{"compound": "SnGeSi2O8", "space_group": "Pm", "method": "PBEsol", "volume [Å³ per atom]": 9.3}
{"compound": "FeCoNi", "space_group": "No. 156", "method": "PBE", "volume [Å³ per atom]": 11.2}
{"compound": "Si5GeN8", "space_group": "No. 166", "method": "PBEsol", "volume [Å³ per atom]": 8.6}
{"compound": "CuPt-ordered Ga2PAs", "space_group": "No. 160", "method": "PET-OMat-S (machine-learned potential)", "volume [Å³ per atom]": 22.3}
{"compound": "Hf2CoNi3Si4", "space_group": "No. 8", "method": "PBEsol", "volume [Å³ per atom]": 13.2}
{"compound": "Ba2ZrTiO6", "space_group": "No. 225", "method": "rigid-ion Morse (force field)", "volume [Å³ per atom]": 13.7}
{"compound": "alpha-CsHF2", "space_group": "No. 140", "method": "PET-MAD-S 1.6+D3(BJ) (machine-learned potential)", "volume [Å³ per atom]": 17.8}
{"compound": "Nb2W3Mo2", "space_group": "C2/m", "method": "MACE-MPA-0 (machine-learned potential)", "volume [Å³ per atom]": 16.5}
{"compound": "Ag2BiNbO6", "space_group": "No. 146", "method": "MACE-MPA-0 (machine-learned potential)", "volume [Å³ per atom]": 14.4}
{"compound": "Pt3Ge2", "space_group": "No. 63", "method": "MACE-MPA-0 (machine-learned potential)", "volume [Å³ per atom]": 16.4, "experiment": "Pt3Ge2 (Pnma): volume = 15.83 Å³/atom (diffraction)"}
{"compound": "orthorhombic AgF2", "method": "r²SCAN+D3(BJ)", "volume [Å³ per atom]": 13.6, "experiment": "volume = 13.80 Å³/atom (diffraction)"}
{"compound": "HfTiO4", "space_group": "No. 150", "method": "PBEsol", "volume [Å³ per atom]": 25.9}
{"compound": "AgBiS2", "space_group": "No. 166", "method": "r²SCAN+D4", "volume [Å³ per atom]": 21.9, "experiment": "AgBiS2 (P-3m1): volume = 22.79 Å³/atom (diffraction)"}
{"compound": "MgAl2H8", "space_group": "No. 164", "method": "r²SCAN+D3(BJ)", "volume [Å³ per atom]": 12.1}
{"compound": "AsP", "space_group": "No. 160", "method": "PBE+D3(BJ)", "volume [Å³ per atom]": 18.3}
{"compound": "Pt5Au3Ag2", "space_group": "No. 1", "method": "PBEsol", "volume [Å³ per atom]": 15.8}
{"compound": "ZrTiSe4", "space_group": "No. 65", "method": "MACE-MPA-0 (machine-learned potential)", "volume [Å³ per atom]": 25.3, "experiment": "ZrTiSe4 (P2/m): volume = 23.13 Å³/atom (diffraction)"}
{"compound": "Pb5SSe2Te2", "space_group": "R3m", "method": "PBEsol", "volume [Å³ per atom]": 29.7}
{"compound": "AgPb4", "space_group": "No. 68", "method": "SevenNet-l3i5 (machine-learned potential)", "remark": "doubtful: it relaxed to a cell whose proportions differ from the given one's by over 8%", "volume [Å³ per atom]": 29.7}
{"compound": "Y2PtZn", "space_group": "No. 123", "method": "PBE", "volume [Å³ per atom]": 22.2}
{"compound": "Ni3PdGeSi3", "space_group": "No. 6", "method": "PET-OMat-S (machine-learned potential)", "volume [Å³ per atom]": 13.2}
{"compound": "YSb2O4Br", "space_group": "No. 123", "method": "PBEsol", "volume [Å³ per atom]": 15.9}
{"compound": "Si2SnGe", "space_group": "No. 11", "method": "PBE", "volume [Å³ per atom]": 25.0}
{"compound": "zinc-blende GaAs", "space_group": "No. 216", "method": "bond-order (force field)", "volume [Å³ per atom]": 22.7, "experiment": "volume = 22.59 Å³/atom (diffraction)"}
{"compound": "Zn4S3Se", "space_group": "P3m1", "method": "PBEsol", "volume [Å³ per atom]": 20.0}
{"compound": "Ag4Li3Zn", "space_group": "Im-3m", "method": "r²SCAN", "volume [Å³ per atom]": 15.2}
{"compound": "Si3GeO8", "space_group": "No. 115", "method": "PBE", "volume [Å³ per atom]": 18.2}
{"compound": "Co2HfSi2", "space_group": "No. 139", "method": "PBEsol", "volume [Å³ per atom]": 13.0}
{"compound": "BiClF2", "space_group": "P4/mmm", "method": "PBEsol", "volume [Å³ per atom]": 27.3}
{"compound": "Bi2Te3", "space_group": "No. 166", "method": "PET-OMAD-S+D3(BJ) (machine-learned potential)", "volume [Å³ per atom]": 31.5, "experiment": "volume = 33.95 Å³/atom (diffraction)"}
{"compound": "La2Pd4CdPb", "space_group": "No. 164", "method": "PET-MAD-S 1.6 (machine-learned potential)", "volume [Å³ per atom]": 22.2}
{"compound": "Zr3TiN2", "space_group": "No. 38", "method": "PBE", "volume [Å³ per atom]": 15.2}